HSE06 run on Tl2MgThS4 in C2/c finished: calculated smallest direct gap = 2.67 eV
r2SCAN run on Na4CaP2 in R-3m finished: ρ_calc = 2.05 g/cc, E_compound − E_competing phases = 68 meV atom⁻¹, cohesive energy (E_coh) = 2.51 eV per atom
PBE0 run on cubic Ca2Sn in Fm-3m finished: PBE0 band gap = 1.66 eV; vs measured: Ca2Sn (Pnma): band gap = 0.9 eV (298 K)
r2SCAN run on BaAlSi in P6̄m2 finished: ρ_calc = 3.82 g/cc, E_compound − E_competing phases = -35 meV atom⁻¹, DOS at EF = 0.47 per eV per atom
r2SCAN run on ThCuSi in P6₃/mmc finished: net magnetic moment μ = 0.15 μB/atom
PBE run on LaP in Cmcm finished: cell volume per atom = 26.2 Å³ per atom; vs measured: LaP (Fm-3m): volume = 27.34 Å³/atom (diffraction)
r2SCAN run on CsLa₂CuSe₆ in C2/m finished: cell volume per atom = 30.4 Å³ per atom
r2SCAN run on HoAlSn in Cmcm (remark: 4f levels left out) finished: calculated band gap Eg = 0.00 eV
r2SCAN run on gersdorffite-P213 (NiAsS) finished: ρ_calc = 6.02 g/cc, cohesive energy (E_coh) = 3.87 eV per atom, DOS at EF = 0.58 per eV per atom; vs measured: density = 5.9 g/cm³ (gersdorffite, average for mineral)
r2SCAN+U run on Na₂Fe₂F₇ in Imma finished: E_f = -2.76 eV per atom
r2SCAN run on ScRh₂In in Fm3̄m finished: cell volume per atom = 16.3 Å³ per atom
r2SCAN+rVV10 run on KMo₃Se₃ in P6₃/m finished: calculated band gap Eg = 0.00 eV